First-principles data

AuGeSb (P213) by r2SCAN+rVV10 (remark: doubtful) -> density of states within about 0.4 eV of the Fermi level 0.338 states/eV per atom
magnetite (Fe3O4) (Fd-3m), -3% uniaxial strain along [001] by r2SCAN -> density of states within about 0.4 eV of the Fermi level 0.473 states/eV per atom, spin polarisation near the Fermi level -99.84 %, largest spin moment on one atom 3.950 μB, energy relative to the unstrained cell 3.978 meV/atom, uniaxial stress, positive in tension -3.735 GPa; vs expt.: unstrained Fe3O4 (Fd-3m): ordered moment = 4 μB (powder, for Fe, 298 K, A (tetrahedral) site, room temperature uncertain)
copper carbodiimide (#63), in the NiCN2 lattice by BLYP -> density of states within about 0.4 eV of the Fermi level 0.526 states/eV per atom
ordered Hf0.75Ti0.25Se1.25Te0.75 (#156) by HSE06 -> density of states within about 0.4 eV of the Fermi level 0.188 states/eV per atom
Au4FeSc (#123) by HSE06 (remark: doubtful: the run may have ended in a false, metastable or unconverged electronic or spin state) -> density of states within about 0.4 eV of the Fermi level 0.325 states/eV per atom, spin polarisation near the Fermi level -7.64 %, largest spin moment on one atom 3.641 μB
GeNi4Y (#65) by r2SCAN -> density of states within about 0.4 eV of the Fermi level 0.648 states/eV per atom, highest zone-centre vibration of the computed cell 311.7 cm⁻¹
AgInSn (#26) by HISS -> density of states within about 0.4 eV of the Fermi level 0.320 states/eV per atom
Lu3ScB8 (P6/mmm), +2% biaxial strain in the (11-20) plane by r2SCAN -> density of states within about 0.4 eV of the Fermi level 0.271 states/eV per atom, energy relative to the unstrained cell 12.43 meV/atom, mean in-plane stress, positive in tension 8.752 GPa
Se8Sn3Te (#166), +2.25% shear deformation between [11-20] and [0001] by rVV10 -> density of states within about 0.4 eV of the Fermi level 0.335 states/eV per atom, energy relative to the unstrained cell 0.360 meV/atom, shear stress 0.186 GPa
C5NNb2Ta4 (#8) by HISS -> density of states within about 0.4 eV of the Fermi level 0.491 states/eV per atom, energy of mixing from Ta2NbN3 and Ta2NbC3 in the Amm2 structure 0.819 meV/atom
epsilon-hafnium dihydride (#139) by PBEsol -> density of states within about 0.4 eV of the Fermi level 0.183 states/eV per atom, highest zone-centre vibration of the computed cell 1387 cm⁻¹
Ba3Tl2O6 (I4/mmm) by rSCAN -> density of states within about 0.4 eV of the Fermi level 0.064 states/eV per atom
Be3Cu5S6Se2 (#156) by r2SCAN -> density of states within about 0.4 eV of the Fermi level 0.484 states/eV per atom
TiMnAu4 (Cmmm) by PBEsol (remark: doubtful: it relaxed to a cell whose proportions differ from the given one's by over 8%) -> density of states within about 0.4 eV of the Fermi level 0.458 states/eV per atom, spin polarisation near the Fermi level 19.98 %, highest zone-centre vibration of the computed cell 237.9 cm⁻¹, largest spin moment on one atom 4.017 μB, energy of mixing from MnAu2 and TiAu2 in the I4/mmm structure 1.051 meV/atom
ordered Al1.5Ga0.5NP (#35) by r2SCAN -> density of states within about 0.4 eV of the Fermi level 0.109 states/eV per atom, highest zone-centre vibration of the computed cell 552.0 cm⁻¹
Rh2Ta (#2) by r2SCAN -> density of states within about 0.4 eV of the Fermi level 0.574 states/eV per atom
Mn2AlB2 MAB phase (Cmmm) by PBEsol -> density of states within about 0.4 eV of the Fermi level 0.593 states/eV per atom, spin polarisation near the Fermi level 13.98 %, largest spin moment on one atom 0.348 μB; vs expt.: ordered moment = 0.71 μB (for Mn, 1.6 K, neutron powder diffraction)
As4Se7 (#2) by r2SCAN+rVV10 -> density of states within about 0.4 eV of the Fermi level 0.250 states/eV per atom
C4Mo3NbTi4 (#160) by vdW-DF-cx -> density of states within about 0.4 eV of the Fermi level 0.815 states/eV per atom
AgPt4Sr (#216) by r2SCAN+SOC -> density of states within about 0.4 eV of the Fermi level 0.519 states/eV per atom
NbSi4V3Y4 (#121) by PBEsol (remark: doubtful: two programs disagree under PBEsol) -> density of states within about 0.4 eV of the Fermi level 0.805 states/eV per atom
4Hb-TaS2 (P63/mmc), +0.5% biaxial strain in the (0001) plane by optB88-vdW -> density of states within about 0.4 eV of the Fermi level 0.559 states/eV per atom, energy relative to the unstrained cell 0.712 meV/atom, mean in-plane stress, positive in tension 1.121 GPa
AlB2-type manganese diboride, uniaxial ε_[1-100] = +1.5%, ε⊥ = 0 by LDA -> density of states within about 0.4 eV of the Fermi level 0.304 states/eV per atom, largest spin moment on one atom 2.221 μB; vs expt.: unstrained MnB2 (P6/mmm): ordered moment = 2.6 μB (for Mn, 77 K)
BiMn4Rh4Sb3 (#215) by r2SCAN -> density of states within about 0.4 eV of the Fermi level 0.602 states/eV per atom, spin polarisation near the Fermi level 2.71 %, highest zone-centre vibration of the computed cell 212.2 cm⁻¹, largest spin moment on one atom 4.097 μB, energy of mixing from MnRhSb and MnRhBi in the F-43m structure 0.777 meV/atom